Simulation summary

With r²SCAN, we obtain for KV3O7 [Pmmn] a volume per atom of 14.5 Å^3/atom.

With r²SCAN, we obtain for CuNbSi [P4/nmm, #129] a volume per atom of 13.9 Å^3/atom.

With r²SCAN, we obtain for CeS4Sc2 [Cmcm, #63] a volume per atom of 21.1 Å^3/atom.

With r²SCAN, we obtain for Ga5Mg5Pd2 [C2/m, #12] a volume per atom of 18.0 Å^3/atom.

Calculations on AgAl4 [R-3m, #166] with r²SCAN yield a volume per atom of 16.2 Å^3/atom.

Calculations on Ruddlesden–Popper Gd2Na2O10Ti3 with r²SCAN yield a volume per atom of 12.0 Å^3/atom.

Calculations on CdO4Sr3 [Cmmm, #65] with r²SCAN yield a volume per atom of 16.0 Å^3/atom.

With r²SCAN, we obtain for CoGeS [P21/c, #14] a volume per atom of 14.3 Å^3/atom.

With r2SCANh, we obtain for CaV3O8 [P21/m] a volume per atom of 12.5 Å^3/atom.

With r2SCAN+rVV10, we obtain for Cu2NaO2 [Pnma, #62] a volume per atom of 11.5 Å^3/atom.

With HSE06, we obtain for MoN4Sc3 [I-43m, #217] a volume per atom of 10.8 Å^3/atom.

With r²SCAN, we obtain for Ba2O4Th [Pbam, #55] a volume per atom of 19.3 Å^3/atom.

Calculations on PbVO3 [P4mm] with r²SCAN yield a volume per atom of 13.7 Å^3/atom. Experimentally, PbVO3 (P4mm) has a volume of 13.45 Å³/atom (90 K, diffraction).

With r²SCAN, we obtain for GaMg3Ni2 [Fd-3m, #227] a volume per atom of 15.5 Å^3/atom. As measured, GaMg3Ni2 (Fd-3m) has a volume of 15.80 Å³/atom (293 K, diffraction).

Calculations on In2LiPr [Cmcm, #63] with r2SCAN+rVV10 yield a volume per atom of 24.6 Å^3/atom.

With r²SCAN, we obtain for Ta4Tc [I4/m, #87] a volume per atom of 17.2 Å^3/atom.